Calculated properties

GGA-PBEsol predicts that Rb2GeSeTe (space group No. 11) has a calculated E_g^dir of 1.214 eV.

DFT-LDA predicts that Hf2TaSe4Te2 (space group No. 156) (remark: doubtful: it includes the strain energy of another functional's geometry) has an enthalpy of formation of -0.96 eV/atom.

CHGNet 0.3.0 (machine-learned potential) gives Pd8TeS (space group No. 81) (-2.4% biaxial strain in the (001) plane, other dimensions held) (remark: without LO-TO splitting) a highest Γ-point phonon frequency of 265 1/cm.

rVV10 predicts that Al2PAs (space group No. 166) (+0.8% biaxial strain in the (0001) plane) has an electronic density of states near the Fermi level (within about 0.2 eV) of 0.347 states/eV per atom.

WC gives In3NAs2 (space group No. 156) (+3% uniaxial strain along [0001], other dimensions held) an electronic density of states near the Fermi level (within about 0.2 eV) of 0.156 states/eV per atom.

HSE predicts that TiPtRu2 (space group No. 123) has an elastic tensor component C13 of 224.4 GPa, an elastic tensor component C33 of 398.5 GPa, an elastic tensor component C44 of 210.6 GPa, a polycrystalline Poisson's ratio ν (Hill average) of 0.273, a polycrystalline P-wave velocity of 6.071 km/s and a polycrystalline shear wave velocity of 3.393 km/s.

AM05 gives AgSnGaF6 (space group No. 149) a calculated band-gap energy of 2.44 eV.

GGA-PBEsol gives SrMgAu2Si2 (space group No. 164) an enthalpy of formation of -0.54 eV/atom.

GGA-PBEsol predicts that LaAgMgAl4 (space group P4/mmm) (on the lattice of LaAgMgIn4) has an electronic density of states near the Fermi level (within about 0.2 eV) of 0.479 states/eV per atom.

HISS gives Be4Te3Se (space group No. 38) (+3% biaxial strain in the (010) plane, other dimensions held) a calculated E_g^dir of 2.826 eV, a strain energy E_s of 17.16 meV atom⁻¹ and an average in-plane normal stress (+ tensile, − compressive) of 3.940 GPa.

r2SCAN+SOC predicts that La4AsPBr4 (space group No. 12) (remark: doubtful: it includes the strain energy of another functional's geometry) has an enthalpy of formation of -2.15 eV/atom.

HSE predicts that Zr2NbVN4 (space group No. 156) (remark: doubtful: it includes the strain energy of another functional's geometry) has an enthalpy of formation of -1.38 eV/atom.

r²SCAN predicts that TaTiCN (space group No. 187) has a calculated band-gap energy of 0.00 eV.

rVV10 predicts that Sc3VO4Br4 (space group No. 42) (at 1.5 GPa) has a largest on-site spin moment of 1.583 μ_B.

r²SCAN gives Si5C (space group No. 156) (+1.6% biaxial strain in the (0001) plane) a lowest optical-branch frequency at the BZ center (negative for an imaginary mode) of 109.9 1/cm.

vdW-DF-C09 predicts that Hf2SnS4Te2 (space group No. 8) has an electronic density of states near the Fermi level (within about 0.4 eV) of 0.233 states/eV per atom.

GGA-PBEsol gives CaLaNi2Si4 (space group No. 38) (at 6 GPa) (remark: without LO-TO splitting) a highest Γ-point phonon frequency of 433 1/cm.

r²SCAN predicts that RbTlGe2Cl6 (space group No. 146) (remark: doubtful: it relaxed to a cell whose proportions differ from the given one's by over 8%) has an enthalpy of formation of -1.26 eV/atom.

DFT-LDA predicts that CaSn2Te3 (space group No. 71) has an average volume per atom of 30.4 Å³ per atom.

PET-MAD-S 1.6 (machine-learned potential) predicts that K5H3F2 (space group No. 12) has a compression modulus of 20 GPa.

optB88-vdW gives Li2NaInCl6 (space group No. 146) (on the lattice of Li2AgInCl6) a calculated band-gap energy of 3.33 eV.

TM gives CaZrN2 (space group No. 166) (at 8 GPa) a calculated band-gap energy of 0.41 eV.

MACE-MPA-0 (machine-learned potential) gives CaBi2O6 (space group No. 162) (+1% biaxial strain in the (0001) plane) a strain energy E_s of 2.143 meV atom⁻¹ and an average in-plane normal stress (+ tensile, − compressive) of 2.201 GPa.

r²SCAN predicts that cubic calcium metagermanate perovskite (space group No. 221) has an average volume per atom of 10.4 Å³ per atom. When CaGeO3 (Pnma) is measured, the volume is 10.32 Å³/atom (diffraction).